Simulation summary

trigonal AlCuTi (space group P3m1), at the lattice parameters of NiCuAl | LDA | D(E) averaged from about 0.2 eV below to about 0.2 eV above E<sub>F</sub>: 0.494 states/eV per atom | mean Fermi speed: 2.445 10⁵ m/s
B4 zinc monoxide, uniaxial [0001] strain of -2% | PBEsol | volume per atom: 11.8 Å^3/atom; vs observed: unstrained ZnO (P63mc): volume 11.90 Å³/atom (298 K, diffraction)
tetragonal Al<sub>2</sub>GaBN<sub>4</sub> (space group I-42m), -0.8% (100) biaxial strain | rVV10 | electron effective mass: 0.40 m₀
cubic AlMo<sub>3</sub> (space group Pm-3m), at the lattice parameters of Mo<sub>3</sub>Ni | PBE | D(E) averaged from about 0.2 eV below to about 0.2 eV above E<sub>F</sub>: 0.760 states/eV per atom | mean Fermi speed: 4.585 10⁵ m/s
inverse perovskite potassium auride oxide, at p = 4.5 GPa | r2SCAN | volume per atom: 24.7 Å^3/atom; vs observed: K3AuO (Pm-3m) at ambient pressure: volume 28.78 Å³/atom (diffraction)
rhombohedral BeCdSSe (space group R3m) | PBE | electron effective mass: 0.18 m₀
calcite-type cadmium(II) carbonate, at p = 12 GPa | PBEsol | a: 4.925 Å | lattice parameter c: 14.81 Å | D<sub>calc</sub>: 5.524 g/cc | nearest-neighbor distance averaged over all atoms: 1.472 Å | shortest Cd–neighbor distance in the first coordination shell: 2.220 Å | maximum first-shell Cd–neighbour separation r<sub>max</sub>: 2.220 Å; vs observed: CdCO3 (calcite type, R-3c) at ambient pressure: a = 4.923, c = 16.287 Å; CdCO3 (otavite, R-3c) at ambient pressure: density 5.03 g/cm³ (calculated from X-ray cell)
tetragonal ordered Hf<sub>0.5</sub>Zr<sub>0.5</sub>C (space group P4/mmm) | r2SCAN (remark: doubtful: it includes the strain energy of another functional's geometry) | ΔH<sub>mix</sub> relative to ZrC (Fm-3m) and HfC (Fm-3m): 3.114 meV atom⁻¹
cubic perovskite caesium calcium fluoride | PBEsol | B<sub>0</sub>: 54 GPa; vs observed: bulk modulus 50.9 GPa (from measured elastic constants)
trigonal Zr<sub>2</sub>NbCN<sub>2</sub> (space group P3m1) | PBEsol | resistivity ρ at 300 K: 25.4 μΩ-cm
cubic AuLi<sub>2</sub>Ge (space group F-43m) | PBEsol | D(E) averaged from about 0.2 eV below to about 0.2 eV above E<sub>F</sub>: 0.256 states/eV per atom | mean Fermi speed: 9.759 10⁵ m/s | arithmetic mean of the Voigt and Reuss shear moduli: 35.81 GPa | E<sub>Hill</sub>: 92.17 GPa | C<sub>11</sub>: 90.33 GPa | C<sub>12</sub>: 62.90 GPa
tetragonal AlRuTi (space group I4mm) | r2SCAN | D(E) averaged from about 0.2 eV below to about 0.2 eV above E<sub>F</sub>: 0.358 states/eV per atom | mean Fermi speed: 2.795 10⁵ m/s | spin polarization around the Fermi energy: 39.95 % | arithmetic mean of the Voigt and Reuss shear moduli: 92.59 GPa | E<sub>Hill</sub>: 235.8 GPa | C<sub>11</sub>: 302.5 GPa